compound	space group	case	lab value	theory	remark	result
Al1 Co4 Ga1 Zr4	C2/m, no. 12	-	-	r²SCAN	-	density of states N(E) averaged over approximately E_F ± 0.2 eV 0.898 states/eV per atom
C4H10N4Se2	P-1, no. 2	under 4 GPa	-	r2SCAN+D3(BJ)	doubtful: the cell isn't fully relaxed	calculated energy gap 2.93 eV
R-niobium pentoxide	-	ε_biax = +0.75% in the (100) plane	unstrained Nb2O5 (C2/m): volume 14.64 Å³/atom (diffraction)	HSE	-	V/N 14.0 A^3/atom
SbH3	Ama2	-	-	vdW-DF3-opt2	-	V/N 17.7 A^3/atom